First-principles data

| Crystal | Symmetry | observed | Functional | Result |
|---|---|---|---|---|
| Nb3TaC4 | Cmmm | - | r²SCAN | field gradient Vzz (Ta) 0.45 ×10²¹ V/m²; field gradient's asymmetry (Ta) 0.02; quadrupole coupling size (Ta) 34.8 MHz; highest NQR line (Ta) 7.46 MHz |
| W2LaGe2C | P4/mmm | - | r²SCAN | field gradient Vzz (La) -11.8 ×10²¹ V/m²; field gradient's asymmetry (La) 0.00; quadrupole coupling size (La) 59.0 MHz; highest NQR line (La) 12.6 MHz; field gradient Vzz (W) 40.3 ×10²¹ V/m²; field gradient's asymmetry (W) 0.80 |
| InZn5Ba5 | P-6m2 | - | r²SCAN | field gradient Vzz (In) -2.64 ×10²¹ V/m²; field gradient's asymmetry (In) 0.00; quadrupole coupling size (In) 49.4 MHz; highest NQR line (In) 8.23 MHz |
| ZnNi6Zr2 | C2/m | - | r²SCAN | field gradient Vzz (Zr) 4.23 ×10²¹ V/m²; field gradient's asymmetry (Zr) 0.43; quadrupole coupling size (Zr) 18.0 MHz; highest NQR line (Zr) 5.23 MHz; field gradient Vzz (Zn) -4.16 ×10²¹ V/m²; field gradient's asymmetry (Zn) 0.68 |
| SrSnTe3 | Pnma | - | r2SCAN+rVV10 | field gradient Vzz (Sr) 2.09 ×10²¹ V/m²; field gradient's asymmetry (Sr) 0.79; quadrupole coupling size (Sr) 15.4 MHz; highest NQR line (Sr) 2.43 MHz; field gradient Vzz (Sn) 0.51 ×10²¹ V/m²; field gradient's asymmetry (Sn) 0.98 |
| RhCaGe | P21/c | - | r²SCAN | field gradient Vzz (Ge) -9.04 ×10²¹ V/m²; field gradient's asymmetry (Ge) 0.96; quadrupole coupling size (Ge) 42.8 MHz; highest NQR line (Ge) 6.57 MHz |
| SeBr2 (selenium dibromide) | Fd-3m | - | r2SCAN+rVV10 | field gradient Vzz (Se) 0.00 ×10²¹ V/m²; field gradient Vzz (Br) 87.0 ×10²¹ V/m²; field gradient's asymmetry (Br) 0.00; quadrupole coupling size (Br) 650 MHz; highest NQR line (Br) 325 MHz |
| KSr2LaTe4 | P2/m | - | r2SCAN+rVV10 | field gradient Vzz (K) -0.27 ×10²¹ V/m²; field gradient's asymmetry (K) 0.87; quadrupole coupling size (K) 0.393 MHz; highest NQR line (K) 0.220 MHz; field gradient Vzz (La) -5.47 ×10²¹ V/m²; field gradient's asymmetry (La) 0.16 |
| AgSbH2F8 | P-1 | - | r2SCAN+rVV10 | field gradient Vzz (H) 3.89 ×10²¹ V/m²; field gradient's asymmetry (H) 0.01; quadrupole coupling size (H) 0.269 MHz; highest NQR line (H) 0.202 MHz |
| TlGe3Br7 | C2/m | - | r2SCAN+rVV10 | field gradient Vzz (Tl) -8.22 ×10²¹ V/m²; field gradient's asymmetry (Tl) 0.36 |
| Na3Tb2BiS6 | C2/m | - | r²SCAN | field gradient Vzz (Bi) -3.75 ×10²¹ V/m²; field gradient's asymmetry (Bi) 0.20; quadrupole coupling size (Bi) 38.2 MHz; highest NQR line (Bi) 6.35 MHz |
| TaRhIrGa | I-4m2 | - | r²SCAN | field gradient Vzz (Ga) 2.77 ×10²¹ V/m²; field gradient's asymmetry (Ga) 0.00; quadrupole coupling size (Ga) 11.4 MHz; highest NQR line (Ga) 5.72 MHz |
| ZnAuF6 | P21/c | - | r²SCAN | field gradient Vzz (Zn) -7.31 ×10²¹ V/m²; field gradient's asymmetry (Zn) 0.05; quadrupole coupling size (Zn) 21.6 MHz; highest NQR line (Zn) 6.47 MHz |
| SrSnO3 (strontium stannate) | P21/c | SrSnO3 (Pnma): field gradient asymmetry = 0.73 (for Sr, by nuclear magnetic resonance), quadrupole coupling = 31.6 MHz (for Sr, for ⁸⁷Sr, by nuclear magnetic resonance) | r²SCAN | field gradient Vzz (Sr) -9.53 ×10²¹ V/m²; field gradient's asymmetry (Sr) 0.91; quadrupole coupling size (Sr) 70.3 MHz; highest NQR line (Sr) 10.9 MHz; field gradient Vzz (Sn) -14.4 ×10²¹ V/m²; field gradient's asymmetry (Sn) 0.66 |
| Ba3TeO6 (barium orthotellurate) | R-3 | - | r²SCAN | field gradient Vzz (Te) -0.24 ×10²¹ V/m²; field gradient's asymmetry (Te) 0.00; field gradient Vzz (O) 9.63 ×10²¹ V/m²; field gradient's asymmetry (O) 0.18; quadrupole coupling size (O) 5.96 MHz; highest NQR line (O) 1.78 MHz |
| Na2O2·8H2O | C2/c | - | r2SCAN+rVV10 | field gradient Vzz (Na) 0.54 ×10²¹ V/m²; field gradient's asymmetry (Na) 0.49; quadrupole coupling size (Na) 1.35 MHz; highest NQR line (Na) 0.701 MHz |
| RuMgLaBaO6 | I-4 | - | r²SCAN | field gradient Vzz (Ba) -6.15 ×10²¹ V/m²; field gradient's asymmetry (Ba) 0.05; quadrupole coupling size (Ba) 35.1 MHz; highest NQR line (Ba) 17.6 MHz; field gradient Vzz (La) -11.7 ×10²¹ V/m²; field gradient's asymmetry (La) 0.01 |
| NbGeSb | P4/nmm | - | r²SCAN | field gradient Vzz (Nb) -7.02 ×10²¹ V/m²; field gradient's asymmetry (Nb) 0.00; quadrupole coupling size (Nb) 54.4 MHz; highest NQR line (Nb) 9.06 MHz; field gradient Vzz (Ge) -13.7 ×10²¹ V/m²; field gradient's asymmetry (Ge) 0.00 |
| Ga6Ir7Sc4 | Im-3m | - | r²SCAN | field gradient Vzz (Sc) 6.23 ×10²¹ V/m²; field gradient's asymmetry (Sc) 0.00; quadrupole coupling size (Sc) 33.1 MHz; highest NQR line (Sc) 7.10 MHz; field gradient Vzz (Ga) -1.99 ×10²¹ V/m²; field gradient's asymmetry (Ga) 0.00 |
| Pt6Ni2Fe | Fmmm | - | r²SCAN | field gradient Vzz (Fe) -1.79 ×10²¹ V/m²; field gradient's asymmetry (Fe) 0.05; field gradient Vzz (Ni) 3.35 ×10²¹ V/m²; field gradient's asymmetry (Ni) 0.07; quadrupole coupling size (Ni) 13.1 MHz; highest NQR line (Ni) 6.56 MHz |
| Cr(NH3)F3 | Aem2 | - | r2SCAN+U+rVV10 | field gradient Vzz (Cr) -5.96 ×10²¹ V/m²; field gradient's asymmetry (Cr) 0.03; quadrupole coupling size (Cr) 21.6 MHz; highest NQR line (Cr) 10.8 MHz; field gradient Vzz (N) -4.17 ×10²¹ V/m²; field gradient's asymmetry (N) 0.01 |
| AlPd3 | I4/mcm | - | r²SCAN | field gradient Vzz (Al) -1.44 ×10²¹ V/m²; field gradient's asymmetry (Al) 0.00; quadrupole coupling size (Al) 5.11 MHz; highest NQR line (Al) 1.53 MHz |
| ZnCdPbO4 | Imma | - | r²SCAN | field gradient Vzz (Pb) -20.8 ×10²¹ V/m²; field gradient's asymmetry (Pb) 0.45; field gradient Vzz (Cd) -4.20 ×10²¹ V/m²; field gradient's asymmetry (Cd) 0.40; field gradient Vzz (Zn) 1.37 ×10²¹ V/m²; field gradient's asymmetry (Zn) 0.57 |
| Y2S3 | Ia-3 | - | r2SCAN+rVV10 | field gradient Vzz (S) -1.26 ×10²¹ V/m²; field gradient's asymmetry (S) 0.87; quadrupole coupling size (S) 2.11 MHz; highest NQR line (S) 1.18 MHz |
| Zr3Sb | I-4 | - | r²SCAN | field gradient Vzz (Sb) 5.54 ×10²¹ V/m²; field gradient's asymmetry (Sb) 0.08; quadrupole coupling size (Sb) 72.7 MHz; highest NQR line (Sb) 21.8 MHz |
| Ni8Co | I4/mmm | - | r²SCAN | field gradient Vzz (Co) -3.04 ×10²¹ V/m²; field gradient's asymmetry (Co) 0.00; quadrupole coupling size (Co) 30.8 MHz; highest NQR line (Co) 6.61 MHz |
| MnPO4·H2O | C2/c | - | r2SCAN+U | field gradient Vzz (Mn) -1.62 ×10²¹ V/m²; field gradient's asymmetry (Mn) 0.19; quadrupole coupling size (Mn) 12.9 MHz; highest NQR line (Mn) 3.84 MHz; field gradient Vzz (H) 3.16 ×10²¹ V/m²; field gradient's asymmetry (H) 0.07 |
| AlAuCa2 | P21/m | - | r²SCAN | field gradient Vzz (Al) 0.44 ×10²¹ V/m²; field gradient's asymmetry (Al) 0.56; quadrupole coupling size (Al) 1.56 MHz; highest NQR line (Al) 0.444 MHz |
| ZnPtMg2 | I-4m2 | - | r²SCAN | field gradient Vzz (Zn) -3.02 ×10²¹ V/m²; field gradient's asymmetry (Zn) 0.00; quadrupole coupling size (Zn) 8.91 MHz; highest NQR line (Zn) 2.67 MHz |
| VSr2BaF8 | P2/m | - | r2SCAN+U | field gradient Vzz (Ba) 6.19 ×10²¹ V/m²; field gradient's asymmetry (Ba) 0.41; quadrupole coupling size (Ba) 35.4 MHz; highest NQR line (Ba) 18.2 MHz; field gradient Vzz (Sr) 4.01 ×10²¹ V/m²; field gradient's asymmetry (Sr) 0.35 |
| AgYBaS3 | Cmcm | - | r²SCAN | field gradient Vzz (Y) 2.89 ×10²¹ V/m²; field gradient's asymmetry (Y) 0.27 |
| K2Cu3PdF12 | C2 | - | r2SCAN+U | field gradient Vzz (K) -0.44 ×10²¹ V/m²; field gradient's asymmetry (K) 0.82; quadrupole coupling size (K) 0.642 MHz; highest NQR line (K) 0.355 MHz |